Computed values

NbVW2 (F-43m); r2SCAN+SOC; density of states within about 0.4 eV of the Fermi level: 0.865 states/eV per atom
Sc5CuZn4(110) (P4/mmm), 9.3 Å slab; DFT (PBEsol); work function: 3.79 eV
Au (C2/m); r2SCAN+D3(BJ)-ATM (remark: doubtful); density of states within about 0.4 eV of the Fermi level: 0.237 states/eV per atom
Sr2IrO3(100) (Immm), 5.5 Å slab; HSE06 hybrid DFT (remark: doubtful: it includes the strain energy of another functional's geometry); surface energy: 1.36 J/m2
Ti6InBi (Amm2), neutral bismuth vacancy (V_Bi), 32 atoms per supercell, pure elements as reference; DFT (PBEsol); formation energy: 3.70 eV
Mg6Sb2N (Fm-3m); PET-MAD-S 1.6 (machine-learned potential); shear modulus (Hill average): 21.92 GPa; Young's modulus (Hill average): 58.18 GPa; elastic constant C11: 81.76 GPa; elastic constant C12: 43.05 GPa; elastic constant C44: 23.82 GPa; highest zone-centre vibration of the computed cell: 447.0 cm⁻¹
Ba2ScO4(001) (I4/mmm), 13.2 Å slab; OFR2 (remark: doubtful: it includes the strain energy of another functional's geometry); surface energy: 0.56 J/m2
W2PtPd3(110) (Pmm2), 4.5 Å slab; HSE06 hybrid DFT (remark: doubtful: it includes the strain energy of another functional's geometry); surface energy: 2.00 J/m2
Sc3Rh4Zn (R-3m), (10-10) surface, 5.1 Å film; HISS; work function: 3.61 eV
NaLuPd6O8 (Pm-3); HSE06 hybrid DFT; calculated widest gap near the Fermi level: 0.525 eV; calculated gap between filled and empty levels: 0.525 eV
Ti2TaW2Mo4(100) (C2/m), 6.4 Å slab; HSE06 hybrid DFT; calculated band gap: 0.00 eV
Ni3Fe(110) (P4/mmm), 5.2 Å slab; HSE06 hybrid DFT; work function: 4.56 eV
Ag4In (R-3m); HSE12s (remark: doubtful); density of states within about 0.2 eV of the Fermi level: 0.233 states/eV per atom
MgMnAu2(110) (Fm-3m), 6.8 Å slab; r2SCAN+rVV10; density of states within about 0.2 eV of the Fermi level: 0.419 states/eV per atom; largest spin moment on one atom: 4.469 μB
VMn2Al5(100) (I4/mmm), 5.7 Å slab; DFT (PBEsol); work function: 4.59 eV
1T'-WTe2 (P21/m), sheet, 1 layer; rev-vdW-DF2; work function: 4.69 eV [observed: WTe2 (Pmn21): work function 4.9 eV ((001) face, laser ARPES)]
CsK2Br3 (Immm), (010) surface, 13.7 Å film; r2SCAN+D4; ionization potential: 6.04 eV
Nb2V2C3 (R3m), substitutional tantalum on the niobium site (Ta_Nb) (6-fold site), 1 out of 8; DFT (PBEsol); substitution energy: -0.13 eV
ordered Mg7In0.5Ga0.5 (P4/mmm), neutral nitrogen interstitial (N_i), 64-atom supercell; r2SCAN+SOC (remark: doubtful); density of states within about 0.4 eV of the Fermi level: 0.344 states/eV per atom
Cs2GeSeTe (P21/m); MGGAC; hole mass (harmonic mean over directions): 0.587 m_e
La3Rh18Ga2Si10 (C2), pair in the far arrangement; HSE06 hybrid DFT (remark: doubtful: it includes the strain energy of another functional's geometry); interaction energy of the pair (negative for attraction): 0.061 eV
La4SiAs2Se (P2/m); r2SCAN meta-GGA (remark: doubtful: the average over energy may be far from the value at the Fermi level itself, and can even change the other way); density of states within about 0.4 eV of the Fermi level: 0.263 states/eV per atom
La3As2S(010) (Immm), 9.0 Å slab; GAM; density of states within about 0.2 eV of the Fermi level: 0.923 states/eV per atom
PtTa2S6 (C2/m), substitutional antimony on the sulfur site (Sb_S) (site 2 of 3), 1 out of 18; r2SCAN meta-GGA; density of states within about 0.4 eV of the Fermi level: 0.196 states/eV per atom
V5Mo3(110) (P4/mmm), 8.5 Å slab; DFT (PBEsol); density of states within about 0.2 eV of the Fermi level: 0.992 states/eV per atom
rock-salt GaTe (Fm-3m); DFT-LDA; density of states within about 0.2 eV of the Fermi level: 0.418 states/eV per atom; mean Fermi velocity: 11.00 10⁵ m/s
LaNbO4 (I41/a), Hf substituting for Nb, 25% Hf; r2SCAN meta-GGA; net spin moment of the cell: 1 μB; largest spin moment on one atom: 0.137 μB
AgCuF6 (P312), neutral O interstitial, 24-atom cell; r2SCAN meta-GGA; largest shift of a host atom: 1.028 Å
ordered Ga0.75Al0.25P0.5As0.5 (Fmm2); DFT (PBEsol); elastic Debye temperature: 389.0 K
ordered GaP0.4Sb0.6(11-20) (R3m), 8.3 Å slab; HSE06 hybrid DFT (remark: doubtful: it includes the strain energy of another functional's geometry); surface energy: 0.48 J/m2
Ta4NbMoC3 (P3m1), neutral tantalum vacancy (V_Ta) (site 1 of 4), 36 atoms per supercell, pure elements as reference; r2SCAN+rVV10 (remark: doubtful: it includes the strain energy of another functional's geometry); formation energy: 5.29 eV
SmBi2O4Br (P4/mmm); HSE06 hybrid DFT; largest spin moment on one atom: 4.972 μB